First-principles data

PBEsol run on β-AlCo finished: V/N = 11.2 A^3/atom
EAM (force field) run on L12 PdAu3 (Pm-3m) finished: V/N = 16.4 A^3/atom
PBE run on NaCl, at p = 6 GPa finished: V/N = 19.4 A^3/atom [experiment: NaCl (Fm-3m) at ambient pressure: volume 22.43 Å³/atom (298 K, diffraction)]
PBEsol run on Al2N (I41/amd) finished: V/N = 11.4 A^3/atom